Simulation summary

[GGA-PBE] GeHfO3 (Amm2, orthorhombic), at 3 gigapascals: volume = 14.0 Å³ per atom
[PET-OMAD-S (machine-learned potential)] Ga2Al2P3As (Cm): volume = 20.9 Å³ per atom
[GGA-PBEsol] Al2GeSiO7 (Cm, monoclinic): volume = 10.5 Å³ per atom
[rev-vdW-DF2] ReWS4 (P-6m2, hexagonal), at 4.5 gigapascals: volume = 16.5 Å³ per atom
[GFN1-xTB (tight binding)] titanium dioxide (TiO2) (Fd-3m, cubic), biaxial ε_∥ = +2.25%, (001) plane: volume = 21.4 Å³ per atom [expt.: unstrained TiO2 (P42/mnm): volume = 10.39 Å³/atom (diffraction)]
[PET-MAD-S 1.6 (machine-learned potential)] AlGa2As3 (P-4m2, tetragonal): volume = 22.9 Å³ per atom
[GGA-PBE] lanthanum lutetium oxide (LaLuO3) (P3m1, trigonal), -0.75% axial strain in the [11-20] direction: volume = 14.9 Å³ per atom
[GFN1-xTB (tight binding)] Ge4Si3 (R3m), -2.4% biaxial strain in the (0001) plane: volume = 22.5 Å³ per atom
[PET-OMAD-S (machine-learned potential)] Mg2STe (P3m1, trigonal): volume = 27.5 Å³ per atom
[PBE+D3(BJ)] Ga2PAs (P3m1, trigonal): volume = 21.9 Å³ per atom
[CHGNet 0.3.0 (machine-learned potential)] NbTiZrN3 (Imm2, orthorhombic): volume = 10.9 Å³ per atom
[r²SCAN] In4GaPSb4 (Cm): volume = 31.8 Å³ per atom
[r²SCAN] HfWCSi (R3m, rhombohedral): volume = 14.2 Å³ per atom
[rev-vdW-DF2] ZrW2N3 (P-3m1): volume = 10.7 Å³ per atom
[MACE-MPA-0 (machine-learned potential)] CoNi4Si10 (Immm), +1% uniaxial strain along [001]: volume = 13.4 Å³ per atom
[PET-OMAD-S (machine-learned potential)] MoTiH (Cm, monoclinic), -2% axial strain in the [001] direction: volume = 11.0 Å³ per atom